formula; space group; system; method; remark; result; measured
BO2N; -; sheet, +1% uniaxial strain in its plane, at right angles to a shortest lattice vector; SevenNet-0 (machine-learned potential); -; lowest optical phonon at the zone centre (negative if imaginary) -591.4 cm⁻¹; -
δ′-NbN; P63/mmc; +0.5% biaxial strain in the (0001) plane; PBEsol; -; volume 10.5 Å³ per atom; unstrained NbN (P63/mmc): volume = 10.55 Å³/atom (diffraction)
aluminum nitride; -; -; r2SCAN; without LO-TO splitting; highest zone-center phonon frequency 739 cm⁻¹; AlN (F-43m): highest zone-centre phonon = 646 cm⁻¹ (film, infrared spectroscopic ellipsometry)
WV6Mg4O16; I-43m; -; PBE+U; -; formation energy -2.47 eV per atom; -
P; Cmce; +0.8% biaxial strain in the (010) plane; PBE+D4; -; "density of states within about 0.2 eV of the Fermi level 0.039 states/eV per atom; energy relative to the unstrained cell 1.258 meV/atom; mean in-plane stress, positive in tension 1.341 GPa"; -
AlInSb2; P-4m2; +0.8% uniaxial strain along [001]; PBE+D4; -; volume 31.9 Å³ per atom; -
SrZrO3; Pnma; -3% uniaxial strain along [010], other dimensions held; PET-OMat-S+D3(BJ) (machine-learned potential); -; "energy relative to the unstrained cell 11.28 meV/atom; uniaxial stress, positive in tension -9.007 GPa"; -
ZnCd3SeTe3; R3m; -; PBEsol; -; formation energy -0.41 eV per atom; -
VTa3O10; Pm; at 4 GPa; PBEsol; -; mean electron effective mass 0.72 electron masses; -
CrNaSe2; R-3m; +2% biaxial strain in the (0001) plane; PW91; -; volume 21.9 Å³ per atom; unstrained CrNaSe2 (R-3m): volume = 20.34 Å³/atom (4 K, diffraction)
niobium disulphide; -; ultrathin sheet, -3% biaxial strain in its plane; GFN1-xTB (tight binding); -; "density of states within about 0.2 eV of the Fermi level 1.058 states/eV per atom; energy relative to the unstrained cell 8.746 meV/atom; mean in-plane stress, positive in tension -1.759 N/m"; -
Al2InAs3; C222; +1.6% uniaxial strain along [010], other dimensions held; r2SCAN; -; calculated band gap 1.53 eV; -
Mn4Te3Se; Pm-3m; -; SevenNet-l3i5 (machine-learned potential); not the ground state; formation energy -0.13 eV per atom; -
GaSc2N3; P-3m1; on the lattice of Sc2AlN3; SevenNet-0 (machine-learned potential); -; elastic constant C44 112.8 GPa; -
KNbO2S; P4mm; +1.5% biaxial strain in the (001) plane; PBE; -; "lattice constant a 3.906 Å; lattice constant c 6.282 Å; density 3.397 g/cm³; mean distance to the nearest neighbour 2.218 Å; shortest distance from K to its first shell of neighbours 2.830 Å; longest distance from K to its first shell of neighbours 3.159 Å"; -
Ni2PtFe; Pmmm; +1.6% biaxial strain in the (001) plane, other dimensions held; WC; -; "density of states within about 0.2 eV of the Fermi level 1.109 states/eV per atom; mean Fermi velocity 2.592 10⁵ m/s; spin polarisation near the Fermi level -58.24 %; largest spin moment on one atom 2.837 μB"; -
TiCoO2Br2; -; ultrathin sheet, +2% uniaxial strain in its plane, at right angles to a shortest lattice vector, other dimensions held; SevenNet-l3i5 (machine-learned potential); -; "energy relative to the unstrained cell 3.342 meV/atom; uniaxial stress, positive in tension 2.383 N/m"; -
PbHgRh2Li4; R3m; -; PBEsol; -; volume 15.5 Å³ per atom; -
NbSiC2; P6_3mc; -; PET-OMat-S (machine-learned potential); -; volume 12.5 Å³ per atom; -
ZnLaPt2; P4/mmm; -; PW91; -; "elastic constant C13 102.5 GPa; elastic constant C33 210.3 GPa; elastic constant C44 24.32 GPa; Poisson's ratio (Hill average) 0.389; longitudinal speed of sound in a polycrystal 3.433 km/s; transverse speed of sound in a polycrystal 1.466 km/s"; -
4H-silicon carbide; -; started as P63mc; MEAM (force field); -; "shear modulus (Hill average) 139.1 GPa; Young's modulus (Hill average) 347.2 GPa; elastic constant C11 449.3 GPa; elastic constant C12 193.0 GPa; elastic constant C13 51.48 GPa; elastic constant C33 575.2 GPa"; "Young's modulus = 440 GPa (4-layer polytype, ceramic, mixed 4H/6H, powder with 0.22 wt% O, 3.19 g/cm3), C11 = 502 GPa (hexagonal (4H, 6H), single crystal, one value given for both 4H and 6H), C12 = 95 GPa (hexagonal (4H, 6H), single crystal, one value given for both 4H and 6H), C13 = 52 GPa (4H, 300 K), C33 = 553 GPa (4H, 300 K); SiC (phase not stated): shear modulus = 186 GPa"
NiPtAg2Au4; P4/mmm; -; PET-OMat-S (machine-learned potential); -; "elastic constant C11 216.2 GPa; elastic constant C12 60.33 GPa; elastic constant C13 133.2 GPa; elastic constant C33 157.8 GPa; elastic constant C44 58.88 GPa"; -
W3NbSe8; Pmm2; +1.2% uniaxial strain along [100]; PBE+D3(BJ); -; "lattice constant a 3.357 Å; lattice constant b 12.63 Å; lattice constant c 5.732 Å; density 8.718 g/cm³; mean distance to the nearest neighbour 2.541 Å; shortest distance from Nb to its first shell of neighbours 2.572 Å"; -
2H delafossite copper(I) aluminate; -; +1% biaxial strain in the (0001) plane; rigid-ion Morse (force field); -; volume 10.0 Å³ per atom; unstrained CuAlO2 (P63/mmc): volume = 9.99 Å³/atom (diffraction)
GeSi3O8; Immm; +1.5% biaxial strain in the (001) plane; HSE06@PBE; -; calculated smallest direct gap 5.528 eV; -
AlInO3; P6_3/mmc; +0.5% biaxial strain in the (0001) plane; PBEsol; -; volume 11.0 Å³ per atom; -
SnTiS4; P3m1; +1% biaxial strain in the (0001) plane; GW (G0W0 from PBE); -; calculated band gap 1.27 eV; -
NiIrLu2; Fm-3m; on the lattice of Dy2IrNi; revPBE; -; calculated band gap 0.00 eV; -
WS2; -; sheet, +2% uniaxial strain in its plane, at right angles to a shortest lattice vector; Stillinger-Weber (force field); -; lowest optical phonon at the zone centre (negative if imaginary) 275.6 cm⁻¹; -
Cd5SeTe4; I-4; -; r2SCAN; -; calculated smallest direct gap 1.214 eV; Cd5SeTe4 (alloy, F-43m): band gap = 1.43 eV (photoluminescence)
Ti3HfO8; Cmmm; +0.75% uniaxial strain along [010]; LDA; -; calculated band gap 1.93 eV; -
tin; Ia-3; -; PET-MAD-S 1.6 (machine-learned potential); -; volume 32.2 Å³ per atom; Sn (I41/amd): volume = 27.05 Å³/atom (diffraction)